DFT results

Experiment gives unstrained NpCl3 (P63/m) a volume of 25.36 Å³/atom (diffraction).
Q: What does MACE-MPA-0 (machine-learned potential) give for NpCl3 [P63/m, #176] (uniaxial strain ε = +0.5% along [0001])?
A: The volume is 26 Å³ per atom.

Q: What does PET-OMat-S (machine-learned potential) give for Ta2GaInO8 [Cm, #8]?
A: The volume is 14 Å³ per atom.

As measured, C4H6I2N2Zn (Cmcm) at ambient pressure has a volume of 17.37 Å³/atom (220 K, diffraction).
Task: estimate the r²SCAN+D3(BJ) result for C4H6I2N2Zn [Cmcm] (at 2 GPa).
Answer: volume 15 Å³ per atom

Task: estimate the r2SCAN result for Ag3SCl2 [Immm, #71].
Answer: volume 20 Å³ per atom